Q: What does GGA-PBEsol give for tetragonal CoIr3 (I4/mmm) (remark: doubtful)?
A: The magnetocrystalline anisotropy (positive for an easy axis) is -0.466 meV/atom and the magnetocrystalline anisotropy per volume (positive for an easy axis) is -5.653 MJ/m³.

Task: estimate the r²SCAN result for rhombohedral MgV2ZrO6 (R3) (antiferromagnetic order between adjacent (10-10) planes).
Answer: largest spin moment on one atom 1.793 μB and energy relative to the ferromagnetic start -3.71 meV per V atom

Q: What does r²SCAN give for orthorhombic Cd3HgS4 (Amm2) (+1.5% equibiaxial strain in (010))?
A: The volume is 27.2 Å³/atom.

Task: estimate the HSE06+BSE result for cubic silver tetracyanoborate (P-43m) (-0.8% equibiaxial strain in (001)).
Answer: binding energy of the lowest direct exciton 1.892 eV, energy of the lowest bright exciton 4.351 eV, onset of strong absorption (10 per μm) 4.218 eV, reflectance at 589 nm 6.152 % and refractive index at 589 nm 1.660

Task: estimate the GGA-PBEsol result for orthorhombic lead hafnate (Amm2) (same cell size and shape as PbTiO3).
Answer: theoretical smallest direct gap 2.675 eV
In the lab, unstrained PbHfO3 (perovskite, Pbam) shows a band gap of 3.4 eV (optical measurement).

Task: estimate the EAM (force field) result for tetragonal Ti5MoCu2 (I4/mmm).
Answer: elastic constant C44 77.66 GPa, Poisson's ratio (Hill average) 0.331, longitudinal speed of sound in a polycrystal 5.460 km/s, transverse speed of sound in a polycrystal 2.742 km/s and elastic Debye temperature 362.8 K

Q: What does r²SCAN give for cubic H8N2ClF (F-43m) (external pressure of 2.5 GPa)?
A: The volume is 7.2 Å³/atom.

Q: What does r²SCAN give for Zr4InBi (Cmmm)?
A: The volume is 23.1 Å³/atom.

Task: estimate the r²SCAN result for cubic AuCuGaAl (F-43m) (same cell size and shape as NiCuGaAl).
Answer: mean distance to the nearest neighbour 2.520 Å and mean distance from the Au site to its 8 nearest neighbours 2.520 Å

Q: What does GGA-PBEsol give for Y2ScNi9 (R-3m)?
A: The lattice constant a is 4.827 Å, the lattice constant c is 24.03 Å, the density is 7.713 g/cm³, the mean distance to the nearest neighbour is 2.494 Å, the shortest distance from Ni to its first shell of neighbours is 2.389 Å and the longest distance from Ni to its first shell of neighbours is 3.101 Å.

Task: estimate the AM05 result for NaTiS2 (P-3m1) (at 10 GPa).
Answer: volume 15.9 Å³/atom
In the lab, NaTiS2 (R-3m) at ambient pressure shows a volume of 17.87 Å³/atom (diffraction).

Task: estimate the GGA-PBEsol result for anti-Ruddlesden–Popper Ca4As2O (I4/mmm) (+0.75% equibiaxial strain in (100)).
Answer: volume 22.5 Å³/atom